DFT results

According to BLYP, the neutral H self-interstitial (H_i) in LiF2H (space group P63/mmc) (32 atoms per supercell, pure elements as reference) (remark: doubtful: it includes the strain energy of another functional's geometry) has a defect formation energy of 3.37 eV.
According to r²SCAN+D3(BJ)-ATM, Ba incorporated on the Y sublattice (Ba_Y) in YWO4 (space group C2/c) (1 out of 4) has an average DOS within approximately ±0.4 eV of the Fermi level of 0.276 states/eV per atom.
At the DFT (r2SCAN) level, Fe incorporated on the vanadium sublattice (Fe_V) (site 4 of 5) in V12AuSi3 (space group Pmmm) (1 out of 24) shows a unit cell dimension a of 4.704 Å, a cell length b of 4.704 Å, a lattice constant c of 9.413 Å, an average distance from the dopant site to its 14 nearest neighbors of 2.719 Å and an atomic volume change ΔΩ/Ω0 of -0.952 %.
According to hybrid DFT (HSE06), the (11-20) face of CoCuSn4 (space group R-3m) (4.4 Å slab) (remark: doubtful: it includes the strain energy of another functional's geometry) has a surface formation energy of 0.76 J/m^2.
At the HSEsol level, Zn incorporated on the Pt sublattice (Zn_Pt) in L1₂-ordered Pt3Ag (1 out of 24) shows an average DOS within approximately ±0.4 eV of the Fermi level of 0.544 states/eV per atom.
According to DFT (r2SCAN), Au5Cu (space group Amm2) has a volume of 16.7 A^3/atom.
According to DFT (r2SCAN), Pb substituting for Bi in YTl2BiS4 (space group P2/m) (1 in 4) has a unit cell dimension a of 7.128 Å, a cell length b of 4.070 Å, a lattice constant c of 7.727 Å, an average distance from the dopant site to its 6 nearest neighbors of 2.929 Å and an atomic volume change ΔΩ/Ω0 of -0.576 %.
At the DFT (r2SCAN) level, Au incorporated on the vanadium sublattice (Au_V) in CV2 (space group P-3m1) (1 out of 18) shows a substitutional energy of 3.08 eV.
At the DFT (PBEsol) level, Nb incorporated on the Ti sublattice (Nb_Ti) in Ti2Ni2Ag (space group P4/mbm) (1 out of 12) shows an average DOS within approximately ±0.4 eV of the Fermi level of 0.857 states/eV per atom.
According to r²SCAN+D3(BJ), a 2D form of MnCoO4 (space group C2/m) (3-layer slab) has an energy of cleavage of 0.33 J/m^2.
According to BEEF-vdW, a neutral Zn vacancy (site 2 of 3) in ZnO (space group R3m) (24-atom cell) (remark: doubtful: the moment doesn't fit the electron count, so bands are partly filled on this k-mesh) has a M_tot per cell of 1.811 μB and a maximum atom-resolved spin moment of 0.326 μB.
According to r²SCAN+D3(BJ), a neutral vacant Au site (Va_Au) (2-fold site) in AuTeH (space group P-1) (36 atoms per supercell, pure elements as reference) has a defect formation energy of 0.59 eV.
According to hybrid DFT (HSE06), the (010) surface of MgZn3S4 (space group Cm) (9.6 Å film) has a computed bandgap of 3.85 eV. Measurements on Zn0.75Mg0.25S (alloy, P63mc) find a band gap of 3.95 eV (film, 300 K, optical transmission).
At the DFT (r2SCAN) level, the (010) face of Bi3SbSe6 (space group P21/m) (8.2 Å slab) shows an EA of 3.85 eV.
According to rev-vdW-DF2, Sn2PtSe6 (space group C2/m) has a volume of 24.3 A^3/atom.
At the SevenNet-0 (machine-learned potential) level, a neutral La-on-Ag antisite defect (La_Ag) in La2AgGa2 (space group C2/m) (30 atoms per supercell, pure elements as reference) shows a defect formation energy of 0.79 eV.
According to GLLB-SC, Sn3Si2GeN8 (space group Cm) has a computed bandgap of 2.55 eV.
According to DFT (r2SCAN), Y incorporated on the Mg sublattice (Y_Mg) in wolframite-type MgWO4 (space group P2/c) (1 out of 4) (remark: doubtful: differences from other cells or methods may come from unequal k-meshes, smearings or other settings) has a maximum atom-resolved spin moment of 0.291 μB.
At the DFT (r2SCAN) level, Al incorporated on the Mg sublattice (Al_Mg) in Mg2NiCu3 (space group R-3m) (1 out of 8) shows an average DOS within approximately ±0.4 eV of the Fermi level of 0.375 states/eV per atom.
At the hybrid DFT (HSE06) level, hexagonal HoH3O3 shows a magnetic moment of 0.57 μ_B/atom. Measurements on HoH3O3 (P63/m) find a net moment of 1.09 μB/atom (along c, by magnetisation measurements, on a single crystal).
At the PET-MAD-S 1.6+D3(BJ) (machine-learned potential) level, the (11-20) face of Li2BaCaP2 (space group P-3m1) (8.8 Å slab) shows a surface formation energy of 0.94 J/m^2.
At the DFT (PBEsol) level, the (11-20) face of Cr4AuGeC2 (space group P-6m2) (7.2 Å slab) shows a mean nearest-neighbour distance of 2.075 Å, a separation of the film's two opposite outermost atomic planes of 5.863 Å and a minimum distance between any two atoms of 1.874 Å.
At the optB86b-vdW level, a neutral vacant Al site (Va_Al) (site 2 of 6) in Ti4NiAgAl6 (space group Imm2) (24-atom supercell) shows an average DOS within approximately ±0.4 eV of the Fermi level of 0.812 states/eV per atom, a DOS spin polarization near EF of -1.93 %, a M_tot per cell of 1.471 μB and a maximum atom-resolved spin moment of 0.240 μB.
At the DFT (PBEsol) level, Fe incorporated on the In sublattice (Fe_In) (next to 4 Sb) in In5P2AsSb2 (space group F222) (1 out of 15) (remark: doubtful: the moment doesn't fit the electron count, so bands are partly filled on this k-mesh) shows a computed occupied-unoccupied gap of 0.000 eV.
According to GW (G0W0@r²SCAN), the (10-10) surface of SrTe (space group P63/mmc) (15.9 Å film) has a computed bandgap of 3.48 eV. Experimentally, bulk SrTe (Fm-3m) has a smallest direct gap of 3.6 eV (optical spectroscopy).
According to DFT (r2SCAN), Sc5Ga2Te (space group Fmmm) has an average DOS within approximately ±0.4 eV of the Fermi level of 1.090 states/eV per atom.
According to HSEsol, LaAlGe2 (space group P-3m1) has a computed bandgap of 0.00 eV.
At the DFT (PBEsol) level, Hf substituting for Sc (next to 3 In, 3 Sb and 2 Sc) in Sc10In3Sb3 (space group P-62m) (1 in 20) shows a unit cell dimension a of 8.343 Å, a lattice constant c of 5.975 Å, an average distance from the dopant site to its 8 nearest neighbors of 2.970 Å and an atomic volume change ΔΩ/Ω0 of -0.250 %.
At the r²SCAN-L level, Te incorporated on the P sublattice (Te_P) in V5P3 (space group P63/mcm) (1 out of 12) shows an average DOS within approximately ±0.4 eV of the Fermi level of 0.915 states/eV per atom.
According to DFT (r2SCAN), P incorporated on the S sublattice (P_S) in Ac2SH4 (space group R-3m) (1 out of 7) has a unit cell dimension a of 4.213 Å, a lattice constant c of 22.83 Å, an average distance from the dopant site to its 14 nearest neighbors of 3.201 Å and an atomic volume change ΔΩ/Ω0 of 0.304 %.
At the MS2 level, A15 Mo3Si (space group Pm-3n) shows an average DOS within approximately ±0.4 eV of the Fermi level of 0.473 states/eV per atom.
At the DFT (PBEsol) level, Ca2MgTe2S (space group Immm) shows a lowest photon energy hν with α ≥ 10 μm⁻¹ of 2.921 eV, an optical reflectivity at a wavelength of 589 nm of 25.16 %, a 589 nm refractive index of 3.013, an imaginary refractive index (589 nm) of 0.004, a 193 nm refractive index of 1.484 and an imaginary refractive index (193 nm) of 2.111.